When Sb in Pm-3m is calculated with DFT-PBEsol (remark: doubtful), the density of states within about 0.2 eV of the Fermi level is 0.479 states/eV per atom. We ran DFT (LDA) on Al5PAs2Sb2 in Cm and found that its volume is 24.1 Å³/atom. When YGa2N3 in P21/m is calculated with r2SCAN+SOC, the volume is 13.0 Å³/atom. We ran MACE-MPA-0 (machine-learned potential) on NaMgAlS3 in C2/c and found that its energy of formation is -1.06 eV/atom. We ran vdW-DF2 on HfZr4CN4 in R3m (+3% biaxial strain in the (0001) plane) and found that its density of states within about 0.2 eV of the Fermi level is 0.316 states/eV per atom. When Na2SnV3O8 in Cc is calculated with DFT (r2SCAN), the largest spin moment on one atom is 1.800 μB. We ran DFT-PBEsol on MnCoSb2As2 in Pm (at 16 GPa) and found that its net moment is 0.09 μB/atom. When CoNiGeSi in Pmn21 is calculated with MS2 (remark: doubtful: it includes the strain energy of another functional's geometry), the energy of formation is -0.35 eV/atom. We ran rigid-ion Morse (force field) on GeSiO4 in P21 (-1.6% biaxial strain in the (001) plane) and found that its mean in-plane stress, positive in tension is -0.264 GPa. We ran DFT-PBEsol on GeSiCSn in Cm and found that its energy of formation is 0.36 eV/atom. When TaNb5N6 in Imm2 (-1% uniaxial strain along [001]) is calculated with DFT-PBEsol, the calculated band gap is 0.00 eV. We ran optB88-vdW on ordered GaTe0.5Se0.5 in P-3m1 (-3.6% uniaxial strain along [0001]) and found that its calculated band gap is 0.00 eV. When GaTe0.5Se0.5 (alloy, monoclinic, C2/m) is measured, the band gap is 1.8 eV (nanostructure, photoluminescence). When Sc2InN3 in P-3m1 (+1% uniaxial strain along [0001]) is calculated with r2SCAN+D3(BJ), the mean electronic relative permittivity is 8.406, the long-wavelength refractive index (mean over directions) is 2.899 and the birefringence (extraordinary less ordinary index) is -0.029. When ZrHfN2 in Pmmn (-1.5% uniaxial strain along [010]) is calculated with DFT-PBE, the lattice constant a is 3.180 Å, the lattice constant b is 5.386 Å, the lattice constant c is 5.512 Å, the density is 10.47 g/cm³, the mean distance to the nearest neighbour is 2.262 Å and the shortest distance from Zr to its first shell of neighbours is 2.296 Å. When Ge11Sn in Cm is calculated with PET-OMAD-S (machine-learned potential), the elastic Debye temperature is 295.9 K. When In3NSb2 in I-4m2 is calculated with DFT-PBE, the density of states within about 0.2 eV of the Fermi level is 0.332 states/eV per atom.